- hcp Ag: r2SCAN near-Fermi-level density of states (DOS, window half-width ≈ 0.4 eV) 0.264 states/eV per atom, G_H 29.83 GPa, E_VRH 81.57 GPa, c11 144.6 GPa, c12 89.92 GPa, c13 71.39 GPa [experiment: Ag (fcc, Fm-3m): shear modulus = 29 GPa, Young's modulus = 76 GPa]
- orthorhombic MoNbW6 (space group #59), (2,2) superlattice: r2SCAN average bond length from Mo to its 8 closest atoms 2.753 Å
- orthorhombic Ir2Sb2TaY (space group #31): HLE17 theoretical energy band gap 0.70 eV
- KNbO3 (space group P4mm): HSE06 theoretical energy band gap 2.95 eV
- orthorhombic Ru2Ta5V5 (space group #51), (2,2) superlattice: PET-MAD-S 1.6 (machine-learned potential) ΔE_f -0.16 eV/atom
- orthorhombic Ba2NbO6Zr (space group #51), (2,2) superlattice: r2SCAN volume per atom 14.3 Å3/atom
- L12 CrPt3 (space group Pm-3m): LDA volume per atom 14.0 Å3/atom [experiment: volume = 14.52 Å³/atom (diffraction)]
- hexagonal LiO2Ta (space group #194): MACE-MPA-0 (machine-learned potential) volume per atom 9.9 Å3/atom
- trigonal InNY (space group #156), (4,4) superlattice: WC (remark: doubtful: it includes the strain energy of another functional's geometry) ΔE_f -0.70 eV/atom
- rhombohedral As2Cu2GeS2Si (space group #160), (1,1) superlattice: PBEsol near-Fermi-level density of states (DOS, window half-width ≈ 0.4 eV) 0.093 states/eV per atom
- hexagonal AuLa2Si2Zn (space group #187): PET-MAD-S 1.6 (machine-learned potential) volume per atom 23.0 Å3/atom
- orthorhombic Hf3Ir2Ru4Zr3 (space group #51), (2,2) superlattice: PBEsol near-Fermi-level density of states (DOS, window half-width ≈ 0.4 eV) 0.568 states/eV per atom, G_H 74.16 GPa, E_VRH 198.8 GPa, ν_VRH 0.340, longitudinal wave velocity of the polycrystalline aggregate 4.835 km s⁻¹, transverse sound velocity v_t of the polycrystalline aggregate 2.380 km s⁻¹